Calculated properties

ordered K0.25Rb0.75HPo in No. 44 by PET-MAD-S 1.6 (machine-learned potential) → E<sub>form</sub> -0.62 eV/atom
WHfMoO6 (tungsten hafnium molybdenum oxide) in P312, no. 149 by rMS-RPBEl → net magnetization 0.22 μ_B/atom
tetragonal V<sub>3</sub>NbN<sub>4</sub> in I4/mmm by PBEsol → average volume per atom 9.0 A^3/atom
orthorhombic TaIrZn in Imm2, lattice fixed to that of TaIrAu by r2SCAN → average nearest-neighbor distance 2.783 Å, average Zn-site bond length (12 nearest neighbors) 2.845 Å
monoclinic LiGaSTe in Cc by r2SCAN → average volume per atom 24.7 A^3/atom
rhombohedral Mg<sub>2</sub>CdZn<sub>2</sub>O<sub>5</sub> in R3m by PBEsol → average volume per atom 12.6 A^3/atom
cubic molybdenum diselenide in Pa-3 by HSE06 → computed bandgap 0.00 eV; vs measured: MoSe2 (2H, P63/mmc): band gap = 1.1 eV (indirect)
cubic cesium silver bismuth bromide in Fm-3m, under 2 GPa by PBEsol → electron effective mass m* 0.27 mₑ
orthorhombic K<sub>2</sub>AgSb in Cmcm, -0.75% axial strain in the [100] direction by PBEsol → strain energy E<sub>s</sub> 0.219 meV/atom, σ<sub>uniaxial</sub> (tensile > 0) -0.286 GPa
cubic TiRhCuSn in F-43m by PBEsol → average volume per atom 15.1 A^3/atom
hexagonal V<sub>2</sub>GaC in P6<sub>3</sub>/mmc, +2.4% axial strain in the [11-20] direction by LDA → D(E) averaged from about 0.2 eV below to about 0.2 eV above E<sub>F</sub> 0.550 states/eV per atom, strain energy E<sub>s</sub> 6.154 meV/atom, σ<sub>uniaxial</sub> (tensile > 0) 7.186 GPa
HfPtS2Se2 in C2/m by r²SCAN+rVV10 (remark: doubtful) → lowest ω<sub>opt</sub>(Γ) (< 0 if imaginary) -76.89 cm⁻¹
monoclinic CsRbLi<sub>4</sub>I<sub>6</sub> in C2/m by PBEsol+D3(BJ) → hole effective mass (harmonic mean over directions) 0.674 mₑ
tetragonal YOs<sub>2</sub>Si<sub>2</sub> in I4/mmm by PBEsol → C<sub>33</sub> 274.8 GPa, C<sub>44</sub> 88.78 GPa, Poisson's ratio (Voigt–Reuss–Hill average) 0.291, longitudinal wave speed c<sub>L</sub> in a polycrystal 5.345 km s⁻¹, polycrystalline shear wave velocity 2.902 km s⁻¹, Debye temperature from elastic constants 379.1 K
orthorhombic MgBeZnTe<sub>3</sub> in Imm2 by HSE06 → computed bandgap 2.83 eV
stishovite (silica) by r2SCAN → average volume per atom 7.8 A^3/atom; vs measured: volume = 7.79 Å³/atom (diffraction)
Ba2TlNbO6 in Fm-3m by HSE06 → density 7.488 g/cc, average nearest-neighbor distance 2.199 Å, lattice parameter along the a axis 8.399 Å, average Nb-site bond length (6 nearest neighbors) 1.974 Å
rhombohedral Ba<sub>2</sub>AuSi in R3m by HSE06 → B<sub>0</sub> 16 GPa
tetragonal BaZrN<sub>2</sub> in P4/nmm by PBEsol → Voigt–Reuss–Hill shear modulus 40.34 GPa, polycrystalline Young's modulus (Hill) 107.8 GPa, C<sub>11</sub> 161.3 GPa, C<sub>12</sub> 120.7 GPa, C<sub>13</sub> 75.66 GPa
orthorhombic Ag<sub>2</sub>IrCuAl<sub>2</sub> in F222 by HSE06 → E<sub>form</sub> -0.21 eV/atom
monoclinic PbTi<sub>4</sub>O<sub>9</sub> in C2 by vdW-DF3-opt2 → electron effective mass m* 3.31 mₑ
HfSnO4 in I41/a by GW (G0W0@r²SCAN) → computed bandgap 5.05 eV
monoclinic ScSb<sub>2</sub>Se<sub>2</sub>S<sub>2</sub>Br in C2/m, +1% axial strain in the [010] direction by HSE06+D3(BJ) → average volume per atom 23.4 A^3/atom
monoclinic Al<sub>2</sub>In<sub>2</sub>NP<sub>3</sub> in Cm by GFN1-xTB (tight binding) → average volume per atom 21.1 A^3/atom
tetragonal Rh<sub>3</sub>Si in P4/mmm by PBEsol → B<sub>0</sub> 254 GPa
monoclinic Cs<sub>2</sub>Zn<sub>2</sub>SnTe<sub>4</sub> in C2/m by r²SCAN+SOC (remark: doubtful) → electron effective mass m* 0.35 mₑ
trigonal SrCa<sub>2</sub>Sb<sub>2</sub> in P-3m1 by PET-OMat-S+D3(BJ) (machine-learned potential) → E<sub>form</sub> -1.02 eV/atom
fluorite-type platinum dialuminide in Fm-3m, [001], [110] shear strain component = +1.12% by r2SCAN → D(E) averaged from about 0.2 eV below to about 0.2 eV above E<sub>F</sub> 0.378 states/eV per atom, average electron speed at the Fermi level 10.36 10⁵ m/s, strain energy E<sub>s</sub> 0.371 meV/atom, shear component of the stress tensor 0.593 GPa
Sc2HfInC in P4/mmm, +1% uniaxial strain along [110] by MACE-MPA-0 (machine-learned potential) → strain energy E<sub>s</sub> 1.129 meV/atom, σ<sub>uniaxial</sub> (tensile > 0) 1.927 GPa
tetragonal Sr<sub>3</sub>ZnIn<sub>2</sub> in P4/mmm by PET-OMat-S (machine-learned potential) (remark: without LO-TO splitting) → top zone-centre optical mode 108 cm⁻¹
orthorhombic Hf<sub>2</sub>ZrMoN<sub>4</sub> in Pmmm by HSE06 → computed bandgap 0.00 eV
monoclinic Nb<sub>4</sub>CN in C2/m by r2SCAN → D(E) averaged from about 0.2 eV below to about 0.2 eV above E<sub>F</sub> 0.423 states/eV per atom, orientationally averaged unscreened plasma frequency 4.956 eV, (ρλ)_avg over directions 11.75 10⁻¹⁶ Ω m²